ordered W0.5Mo0.5S1.5Se0.5 (Cm, no. 8), atomically thin sheet, 1-layer by PBE+D3(BJ) (remark: doubtful) -> E_vac − E_VBM 5.8 eV
ullmannite (NiSbS), (001)-oriented surface, 5.9 Å thick film by r2SCAN -> DOS within ~0.2 eV of E_F 0.592 states/eV per atom
CuLi2TeS3I (Cm, no. 8) by PBE -> mean interatomic distance between lithium and its 4 nearest neighbouring atoms 2.580 Å
ordered CdS0.75Se0.25 (P3m1, no. 156), neutral V(Cd) defect (site 1 of 4), supercell size: 32 atoms, reference: pure elements by PBE -> E_f 3.8 eV
wurtzite GaAs (11-20), 6.0 Å thick film by PBEsol -> surface energy γ 0.6 J/m^2; vs expt.: GaAs (F-43m): surface energy 0.76 J/m² (single crystal, (110) face, double cantilever beam)
2H-NbSe2, atomically thin sheet, number of layers: 2 by LDA (VWN) -> DOS within ~0.2 eV of E_F 0.911 states/eV per atom
InCuSSe (P3m1, no. 156) by PBEsol -> min. optical phonon freq. at Γ (imag. as negative) 35.61 cm^-1
Hf2Ti2C3N (R-3m), Mn substituting for Ti, 1 in 8 by PBE -> ΔE_sub 2.8 eV
MoGeSi (I4mm), Re substituting for Mo, 1 in 9 by PET-MAD-S 1.6 (machine-learned potential) -> ΔE_sub 0.5 eV
BiSbSeTe2, atomically thin sheet by vdW-DF2 -> E_vac − E_CBM 4.5 eV
AlNbO4 (I-4m2), neutral Nb-on-Al antisite, 30-atom cell, from the pure elements by AM05 (remark: doubtful: it includes the strain energy of another functional's geometry) -> E_f 1.2 eV
Ta2O5 (Cmmm, no. 65), neutral V(O) defect (site 3 of 3), 28-atom supercell, O-rich conditions by optB86b-vdW (remark: doubtful: it includes the strain energy of another functional's geometry) -> E_f 6.5 eV
Bi3SbTe6, atomically thin sheet by r²SCAN+rVV10 (remark: doubtful) -> E_vac − E_CBM 4.2 eV
Al3BP4 (P-43m) by LDA -> maximum zone-centre vibrational frequency of the computational cell 591.0 cm^-1, excess enthalpy over a mechanical mixture of F-43m BP and F-43m AlP 160.0 meV per atom
AgP2 (001) (P2_1/c, no. 14), 14.2 Å thick film by HSE06@PBE (remark: doubtful: the step to a band edge, which was taken from another method's bands, may not hold here) -> E_vac − E_CBM 5.0 eV
Cr2BaAs2 (I4/mmm, no. 139) by LDA (remark: not the ground state) -> DOS within ~0.2 eV of E_F 0.804 states/eV per atom, spin polarisation near the Fermi level -15.38 %, highest spin magnetic moment among all atomic sites 2.008 Bohr magnetons; vs expt.: ordered moment 1.88 μB (ThCr2Si2 type tetragonal, for Cr, 2 K, powder neutron diffraction)
CeAs (Fm-3m), neutral Ce vacancy, 32-atom cell by PBEsol -> mean outward relaxation of the nearest neighbours around the defect 0.042 Å, maximum host-atom displacement 0.042 Å
AuKCl4 (P2_1/c, no. 14), Pt(Au) defect (site 2 of 2), 1 in every 4 substituted by PBE -> total magnetic moment per cell 1.006 Bohr magnetons, highest spin magnetic moment among all atomic sites 0.479 Bohr magnetons
GeSi3C3Sn (P3m1), N substituting for C (next to 4 Si), 8.33% N by PBE -> DOS within ~0.4 eV of E_F 0.161 states/eV per atom
Sc7InN8 (C2/m) by optB86b-vdW -> computed largest gap near E_F 0.464 eV, computed HOMO-LUMO energy gap ΔE_HL 0.464 eV
GaAlAsSb (R3m), (11-20) surface, 8.3 Å film by PBE -> computed smallest direct gap 1.141 eV
Ti2SiGe (C2/m) by PET-OMAD-S (machine-learned potential) -> G_H 54.60 GPa, E_VRH 142.5 GPa
ordered Ga0.625Al0.375N (P3m1, no. 156) by PBEsol -> computed largest gap near E_F 2.574 eV, computed HOMO-LUMO energy gap ΔE_HL 2.574 eV
ordered AlP0.2As0.6Sb0.2 (010) (Imm2, no. 44), 6.1 Å thick film by PBE (remark: doubtful: the cell's symmetry or starting geometry may have kept it from a lower structure) -> nearest-neighbor distance averaged over all atoms 2.464 Å, slab thickness d between the centres of the outermost atoms 4.912 Å, minimum atomic pair distance r_min 2.374 Å